DFT results

When the (120) surface of HfZr2Si (space group P42/n) is calculated with DFT-r2SCAN, the surface energy σ is 1.9 J m⁻².
When Y3ScS6 (space group #206) is calculated with DFT-HSE06, the computed bandgap energy is 3.0 eV.
When a γ-WO3(001) slab is calculated with the study of adsorption in HSE06 (starting from r2SCAN's structures), the HSE06 adsorption energy of NH3 is -1.15 eV.
We ran r2SCAN+rVV10 on BaGe3 (space group #194) and found that its calculated density is 5.78 g cm⁻³, its ΔE vs. competing phases is 65 meV per atom, its cohesive energy (E_coh) is 4.02 eV per atom and its total density of states (TDOS) at EF is 0.33 per eV per atom.
When YMoB4 (space group Pbam) is calculated with r2SCAN+rVV10, the compression modulus is 224 GPa.
When CuMg31Ti7NbN32 (space group #1) is calculated with r2SCANh, the computed band gap with SOC is 1.93 eV, the calculated density is 3.30 g cm⁻³ and the ΔE vs. competing phases is 59 meV per atom.
When a HfWSi(101) slab (space group #62) is calculated with DFT-r2SCAN, the surface energy σ is 2.6 J m⁻².
We ran DFT-r2SCAN on RbV4O10 (space group P21/m) (remark: the magnetic order is undecided) and found that its largest site-resolved magnetic moment is 0.26 Bohr magnetons, its saturation magnetisation μ_0M_s is 0.05 T and its energy by which FM order is favored over the best competing order is 0.0 meV per magnetic atom.
When Li2AlHO2 (space group #164) is calculated with DFT-HSE06, the computed bandgap energy is 6.3 eV.
When Sc3B2CHF (space group #156) is calculated with DFT-r2SCAN, the total magnetic moment per atom is 0.0 μB per atom.
When K16BiV15O48 (space group #6) is calculated with DFT-HSE06, the computed bandgap energy is 4.0 eV.
When TiTaAuB (space group #63) is calculated with DFT-PBEsol, the computed bandgap energy is 0.0 eV.
We ran DFT-HSE06 on PbGaF7 (space group P21) and found that its computed lowest direct bandgap is 3.29 eV.
We ran DFT-r2SCAN on NaAlSe2 (space group #122) and found that its calculated density is 3.30 g cm⁻³, its ΔE vs. competing phases is -61 meV per atom and its cohesive energy (E_coh) is 3.66 eV per atom.
When pyrite-type MgTe2 (space group #205) is calculated with DD-r2SCANH with spin-orbit coupling, the difference between the lowest direct and fundamental band gaps (E_dir − Eg) in DD-r2SCANH is 0.00 eV.
We ran DFT-r2SCAN on a Pt3In3Ge4(211) slab (space group #229) and found that its WF is 4.2 eV.
When Bi2Pt3Te4 (space group #164) is calculated with r2SCAN+D4, the compression modulus is 57 GPa.
When ThCoGe2 (space group #63) is calculated with DFT-r2SCAN, the total magnetic moment per atom is 0.0 μB per atom.
When Nd6Dy9H4O15F11 (space group Cm) is calculated with DFT-r2SCAN (remark: 4f moments left out), the total magnetic moment per atom is 0.0 μB per atom.
We ran r2SCAN+rVV10 on Na2Sr4Zn5Si5 (space group #160) and found that its formation enthalpy is -0.4 eV per atom.
We ran DFT-r2SCAN on Sn6Sb4OTe (space group Cm) and found that its calculated density is 6.46 g cm⁻³, its ΔE vs. competing phases is 148 meV per atom, its cohesive energy (E_coh) is 3.05 eV per atom and its total density of states (TDOS) at EF is 0.39 per eV per atom.
We ran DFT-r2SCAN on Sc3Hf2N5 (space group #12) and found that its hydrogen adsorption energy calculated with the r²SCAN functional is -0.31 eV.
When moganite (SiO2) is calculated with DFT-PBEsol, the atomic volume is 13 Å^3/atom. Experimentally, it has a volume of 12.67 Å³/atom (298 K, diffraction).
We ran DFT-r2SCAN on interstitial O in γ-Ca2SiO4 (space group Pnma) and found that its binding energy Eb of one inserted O atom is -1.09 eV, its relaxation volume of one O interstitial is 7.4 Å3 and its change in total magnetic moment of the cell on adding one O atom is 0.00 Bohr magnetons.
We ran r2SCAN+rVV10 on BaSrCdMoO6 (space group #4) and found that its atomic volume is 14 Å^3/atom.
When Mo3Ga2B4 (space group Immm) is calculated with DFT-r2SCAN, the elastic shear modulus is 146 GPa and the tensile modulus is 366 GPa.
When NbWCo2BC (space group #26) is calculated with DFT-PBEsol, the elastic shear modulus is 187 GPa and the tensile modulus is 475 GPa.
When NiIrSn2 (space group #58) is calculated with r2SCAN+rVV10, the formation enthalpy is -0.3 eV per atom.
We ran DFT-r2SCAN on Ru2AlAs (space group P21) and found that its atomic volume is 14 Å^3/atom.
When BiPdO2 (space group #11) is calculated with DFT-r2SCAN, the total magnetic moment per atom is 0.0 μB per atom.
When Y7PuB16 (space group #191) is calculated with DFT-r2SCAN, the formation enthalpy is -0.6 eV per atom.
We ran DFT-r2SCAN on Sc4Sn3O12 (space group P-1) and found that its calculated density is 5.48 g cm⁻³, its ΔE vs. competing phases is 30 meV per atom and its cohesive energy (E_coh) is 6.04 eV per atom.